Formula & Space group & Theory & Remark & Result & measured \\
\hline
Ba9 O30 Sr1 Ti10 & P4, No. 75 & r²SCAN0 & - & E_f -3.5 eV atom⁻¹ & - \\
braunite (Mn7SiO12) & - & rVV10 & - & unit cell dimension a 9.541 angstrom; c-axis length 18.787 angstrom & a = 9.432, c = 18.703 Å (braunite, single crystal, X-ray diffraction) \\
epsilon-FeSi & P213 & optB88-vdW & - & spin magnetic moment μ_S on the iron atom 0.00 μB & - \\
Ti2CS MAX phase & - & rVV10 & - & incompressibility 174 GPa & bulk modulus = 140 GPa (hexagonal MAX phase, polycrystal, 298 K, sound velocities) \\
Rb2CuCl4 & Cmce & DFT (PBE) & - & E_f -1.4 eV atom⁻¹ & - \\
tetragonal Na3PS4 & - & r²SCAN+D3 & the highest of several in any direction & ω_LO(q → 0) 566 cm-1 & - \\
Ba1 Mn1 O3 & P63mc, No. 186 & r²SCAN+U, harmonic & with Born charges and ε∞ in PBEsol+U & highest zone-center phonon frequency with LO-TO splitting 676 cm-1 & - \\
antifluorite Mg2Ge & Fm-3m & vdW-DF3-opt2 & - & incompressibility 52 GPa & bulk modulus = 54.6 GPa (Voigt average from measured stiffnesses) \\
pseudobrookite MgTi2O5 & - & r2SCAN meta-GGA & - & b lattice parameter 9.715 angstrom; c-axis length 10.005 angstrom & a = 3.745, b = 9.749, c = 9.991 Å (powder XRD, on the paper's own axes) \\
filled skutterudite CaFe4Sb12 & - & PBE0 & - & average volume per atom 23 A^3/atom & - \\
1T-TiS2 & P-3m1, No. 164 & B3LYP & it relaxed far from the starting structure & calculated smallest direct gap 1.51 eV & - \\
B4 K2 O7 & P-1, No. 2 & DFT-LDA & - & average volume per atom 11 A^3/atom & volume = 11.92 Å³/atom (diffraction) \\
K1 O3 V1 & Pbcm, No. 57 & DFT-LDA & - & E_f -2.6 eV atom⁻¹ & formation enthalpy = -1170 kJ/mol (orthorhombic) \\
Sc5Pb3 & P63/mcm & B3LYP & - & E_f -0.5 eV atom⁻¹ & formation enthalpy = -490.4 kJ/mol, or -0.6353 eV/atom (high-temperature direct synthesis calorimetry) \\
K3B6O10Br & R3m & r²SCAN+D4 & - & unit cell dimension a 10.095 angstrom; c-axis length 8.802 angstrom & a = 10.125, c = 8.869 Å (296 K, diffraction) \\
cubic RbBH4 & F-43m, No. 216 & revPBE & - & incompressibility 9 GPa & RbBH4 (Fm-3m): bulk modulus = 14.5 GPa \\
hambergite (Be2(BO3)(OH)) & - & HSE06 hybrid DFT & - & calculated bandgap 7.7 eV & - \\
MnSiO3 clinopyroxene & - & rVV10 & - & calculated smallest direct gap 1.67 eV & - \\
Br2 Fe1 & P-3m1, No. 164 & HSE06+D3 & D3 may have made this false & average volume per atom 24 A^3/atom & volume = 25.63 Å³/atom (293 K, diffraction) \\
C14 HfMn2 & P63/mmc, No. 194 & vdW-DF-cx & - & average volume per atom 14 A^3/atom & volume = 14.79 Å³/atom (diffraction) \\
As1 Ga1 & - & revPBE & - & unit cell dimension a 5.788 angstrom & a = 5.653 Å (cubic) \\
Dy4GaSbS9 & Aea2 & r²SCAN0 & 4f levels left out & calculated smallest direct gap 4.12 eV & band gap = 2.58 eV (orthorhombic) \\
rhombohedral perovskite PrAlO3 & - & BLYP & - & elastic constant C33 367 GPa; elastic constant C44 104 GPa; elastic constant C66 111 GPa & - \\
alpha-FeP4 & - & PBE+D3 & - & E_f -0.5 eV atom⁻¹ & - \\